First-principles data

| crystal | space group | system | method | remark | result | expt. |
|---|---|---|---|---|---|---|
| Ag12In3Sn | P4/mmm | - | optB88-vdW | doubtful: it includes the strain energy of another functional's geometry | formation energy -0.01 eV per atom | - |
| ZnC2N2S2 | C2/c | - | PET-OMAD-S (machine-learned potential) | without LO-TO splitting | highest zone-center phonon frequency 2056 cm⁻¹ | - |
| ordered Zn0.75Hg0.25S0.5Se0.5 | R3m | - | PBEsol | - | formation energy -0.56 eV per atom | - |
| Mg2Ge | P-62m | - | PBEsol | - | density of states within about 0.2 eV of the Fermi level 0.241 states/eV per atom; energy relative to the Fm-3m structure 42.84 meV/atom | - |
| ordered Hf1.5Ti0.5Pt3 | Amm2 | (001) plane strained biaxially by -0.5% | r2SCAN | - | lattice constant a 4.818 Å; lattice constant b 4.820 Å; lattice constant c 14.65 Å; density 17.12 g/cm³; mean distance to the nearest neighbour 2.716 Å; shortest distance from Ti to its first shell of neighbours 2.662 Å | - |
| FeCo2Ga | Fm-3m | - | HSE06 | - | net magnetic moment 1.46 μB per atom | net moment = 1.26 μB/atom |
| MoIr3 | P6_3/mmc | - | BLYP | - | calculated band gap 0.00 eV | - |
| Pb7Bi2 | P-31m | (0001) plane strained biaxially by -0.8% | r2SCAN | doubtful: the k-mesh, or the interpolation on it, may be too coarse | lattice constant a 6.157 Å; lattice constant c 8.526 Å; mean distance to the nearest neighbour 3.483 Å; shortest distance from Pb to its first shell of neighbours 3.483 Å; longest distance from Pb to its first shell of neighbours 3.556 Å | - |